DFT results

With HSE06+D3(BJ), we obtain for titanium tritelluride (TiTe3) (space group P2_1/m, monoclinic) a volume of 25 Å³ per atom.
Calculations on Ge5Si2C (space group Cmm2, orthorhombic) (at 4 GPa) with DFT (r2SCAN) yield a volume of 18 Å³ per atom.
Calculations on AlInCu2S4 (space group I-42m, tetragonal) with PET-OMAD-S (machine-learned potential) yield a volume of 19 Å³ per atom.
With MACE-MPA-0 (machine-learned potential), we obtain for TaTiMo10 (space group C2/m) a volume of 16 Å³ per atom.
Calculations on SnGeSi (space group P-3m1, trigonal) with AM05 yield a volume of 26 Å³ per atom.
Calculations on AgScO2 (space group P6_3/mmc, hexagonal) (at 4 GPa) with PET-OMAD-S (machine-learned potential) yield a volume of 13 Å³ per atom.
Calculations on GaAl2InPSb3 (space group Cm, monoclinic) with hybrid DFT (HSE06) yield a volume of 28 Å³ per atom.
With HISS, we obtain for SrMgZnGa2 (space group I-4m2) a volume of 22 Å³ per atom.
Calculations on CuReV2As2 (space group Imma, orthorhombic) with hybrid DFT (HSE06) yield a volume of 14 Å³ per atom.
With DFT (r2SCAN), we obtain for Cd4Mg2S3Se3 (space group P3m1, trigonal) (+2% biaxial strain in the (0001) plane) a volume of 27 Å³ per atom.
Calculations on WNb5C3N3 (space group P3m1, trigonal) with DFT (LDA) yield a volume of 10 Å³ per atom.
With DFT (r2SCAN), we obtain for HP3-silicon(IV) sulfide a volume of 22 Å³ per atom. Measurements on it find a volume of 21.34 Å³/atom (diffraction).